Computed values

With B3LYP, we obtain for ordered GaP0.4As0.6 [No. 160] a calculated widest gap near the Fermi level of 1.991 eV and a calculated gap between filled and empty levels of 1.991 eV. Experiment gives GaP0.4As0.6 (alloy, F-43m) a band gap of 1.91 eV (300 K).
Calculations on ordered W0.5Mo0.5O3 [No. 103] with rSCAN yield a calculated widest gap near the Fermi level of 1.091 eV and a calculated gap between filled and empty levels of 1.091 eV.
With r²SCANh, we obtain for BaPbS2 [No. 166] a calculated widest gap near the Fermi level of 2.655 eV and a calculated gap between filled and empty levels of 2.655 eV.
With rev-vdW-DF2, we obtain for SnPtS4 [P2/m] a calculated widest gap near the Fermi level of 0.644 eV and a calculated gap between filled and empty levels of 0.644 eV.
Calculations on ordered YTa0.5Nb0.5O4 [No. 5] with r2SCAN yield a calculated widest gap near the Fermi level of 4.157 eV and a calculated gap between filled and empty levels of 4.157 eV.
Calculations on Zn3SSeTe [No. 156] with HSE06@PBE yield a calculated widest gap near the Fermi level of 1.256 eV and a calculated gap between filled and empty levels of 1.256 eV.
With PBE, we obtain for N substituting for O (5-fold site) in Li7BiO6 [R3] (1 in 12) a calculated widest gap near the Fermi level of 2.985 eV and a calculated gap between filled and empty levels of 0.792 eV.
Calculations on rutile SnO2 [P42/mnm] with PBE+D3 yield a calculated widest gap near the Fermi level of 0.326 eV and a calculated gap between filled and empty levels of 0.326 eV. In the lab, SnO2 (P42/mnm) shows a band gap of 3.6 eV (tetragonal).
With r2SCAN, we obtain for ordered MgGe0.5Si0.5N2 [No. 82] a calculated widest gap near the Fermi level of 4.032 eV and a calculated gap between filled and empty levels of 4.032 eV.
Calculations on YScAlN3 [No. 156] with PW91 yield a calculated widest gap near the Fermi level of 0.403 eV and a calculated gap between filled and empty levels of 0.403 eV.
Calculations on KPd2O3 [R-3m] with HSE06 yield a calculated widest gap near the Fermi level of 1.768 eV and a calculated gap between filled and empty levels of 1.768 eV.
With HSE06@PBE, we obtain for WO3 [P-421m] a calculated widest gap near the Fermi level of 2.783 eV and a calculated gap between filled and empty levels of 2.783 eV. When WO3 (P21/c) is measured, the band gap is 2.8 eV (n-type).
With RPBE, we obtain for neutral selenium on the lead site (SePb) (next to 6 S) in Pb2CdS2Se [No. 156] (24-atom host supercell) a calculated widest gap near the Fermi level of 0.676 eV and a calculated gap between filled and empty levels of 0.676 eV.
Calculations on a neutral Li vacancy (site 2 of 2) in Na3Li3CdBr8 [C2/m] (30-atom cell) with PW91 yield a calculated widest gap near the Fermi level of 3.402 eV and a calculated gap between filled and empty levels of 0.000 eV.
Calculations on ordered In0.5Al0.5P [No. 115] with mBJ yield a calculated widest gap near the Fermi level of 2.373 eV and a calculated gap between filled and empty levels of 2.373 eV. In the lab, In0.5Al0.5P (alloy, F-43m) shows a smallest direct gap of 2.69 eV (film, 5 K).
Calculations on neutral sulfur on the molybdenum site (SMo) in a sheet of molybdenum(IV) sulfide (MoS2) (-2.4% in-plane biaxial strain, 36-atom supercell) with PBE yield a calculated widest gap near the Fermi level of 0.661 eV and a calculated gap between filled and empty levels of 0.395 eV.
Calculations on a magnesium substitutional on scandium (MgSc) in ScAlSb2 [No. 160] (1 of 7 replaced) with HSE06 yield a calculated widest gap near the Fermi level of 1.164 eV, a calculated gap between filled and empty levels of 0.153 eV and a largest spin moment on one atom of 0.053 μB.
With r2SCAN, we obtain for an antimony substitutional on titanium (SbTi) (3-fold site) in NBT (NaBiTi2O6) [No. 146] (1 of 8 replaced) a calculated widest gap near the Fermi level of 2.829 eV and a calculated gap between filled and empty levels of 0.000 eV. In the lab, undoped Na0.5Bi0.5TiO3 (alloy, R3c) shows an optical gap of 3.03 eV (ceramic, direct-gap Tauc plot, UV-visible Tauc plot).
With HSEsol, we obtain for an ultrathin sheet of arsenic(III) selenide (As2Se3) a calculated widest gap near the Fermi level of 1.241 eV and a calculated gap between filled and empty levels of 1.241 eV.
With LDA, we obtain for neutral cadmium on the selenium site (CdSe) in cadmium aluminum selenide (CdAl2Se4) [No. 227] (28-atom host supercell) a calculated widest gap near the Fermi level of 1.163 eV and a calculated gap between filled and empty levels of 0.000 eV. As measured, undoped CdAl2Se4 (I-4) has a band gap of 3.07 eV (single crystal, 85 K, transmittance and reflectance).
Calculations on a zinc substitutional on indium (ZnIn) in InGaO3 [No. 155] (25% Zn-doped) with PBEsol yield a calculated widest gap near the Fermi level of 1.673 eV and a calculated gap between filled and empty levels of 0.000 eV. In experiments on undoped InGaO3 (β-Ga2O3 type, C2/m), the band gap is 3.3 eV (approximate).
With PBEsol, we obtain for a neutral zinc vacancy defect (VZn) in ordered Cd0.5Hg0.25Zn0.25S [No. 156] (32-atom host supercell) a calculated widest gap near the Fermi level of 0.777 eV and a calculated gap between filled and empty levels of 0.000 eV.
Calculations on cubic BAs [F-43m] with PBEsol (remark: doubtful: the k-points may have missed a band edge, or a crossing of bands) yield a calculated widest gap near the Fermi level of 1.193 eV and a calculated gap between filled and empty levels of 1.193 eV. Experiment gives it a band gap of 1.82 eV (zincblende).
Calculations on cubic rubidium magnesium trifluoride with PBE0 yield a calculated widest gap near the Fermi level of 10.36 eV and a calculated gap between filled and empty levels of 10.36 eV.
Calculations on As substituting for Te (next to 1 Cd and 3 Mg) in MgCdZnTe3 [P63mc] (1 in 18) with PBEsol yield a calculated widest gap near the Fermi level of 0.879 eV and a calculated gap between filled and empty levels of 0.000 eV.
Calculations on ScInN2 [P4/nmm] with HSE06 yield a calculated widest gap near the Fermi level of 1.531 eV and a calculated gap between filled and empty levels of 1.531 eV.
Calculations on a bismuth substitutional on arsenic (BiAs) (site 4 of 4) in ordered Ga0.5Al0.5As [No. 8] (at -0.8% equibiaxial strain parallel to the (100) plane ({0001} in the hexagonal setting), 1 of every 16 replaced) with HSE06@PBE yield a calculated widest gap near the Fermi level of 1.258 eV and a calculated gap between filled and empty levels of 1.258 eV.
Calculations on an arsenic substitutional on silicon (AsSi) in Ge5Si [No. 119] (1 of 5 replaced) with GFN1-xTB (tight binding) yield a calculated widest gap near the Fermi level of 0.242 eV and a calculated gap between filled and empty levels of 0.000 eV.
Calculations on P substituting for O in 2H-ScCuO2 [P63/mmc] (6.25% P) with r2SCAN yield a calculated widest gap near the Fermi level of 1.670 eV and a calculated gap between filled and empty levels of 0.000 eV. When undoped ScCuO2 (phase not stated) is measured, the optical gap is 3.3 eV.
Calculations on In2AlN3 [No. 156] with vdW-DF-C09 yield a calculated widest gap near the Fermi level of 0.430 eV and a calculated gap between filled and empty levels of 0.430 eV.
Calculations on a neutral nitrogen vacancy defect (VN) (next to 1 Ge and 2 Si) in ordered Ge0.5Si2.5N4 [No. 82] (28-atom host supercell) with HSE06@PBE yield a calculated widest gap near the Fermi level of 1.733 eV, a calculated gap between filled and empty levels of 1.028 eV, a net spin moment of the cell of 1 μB and a largest spin moment on one atom of 0.168 μB.
Calculations on a neutral sulfur vacancy defect (VS) in ordered Mg0.5Cd0.5S0.25Te0.75 [No. 25] (32-atom host supercell) with HSE06@PBE yield a calculated widest gap near the Fermi level of 2.039 eV and a calculated gap between filled and empty levels of 2.039 eV.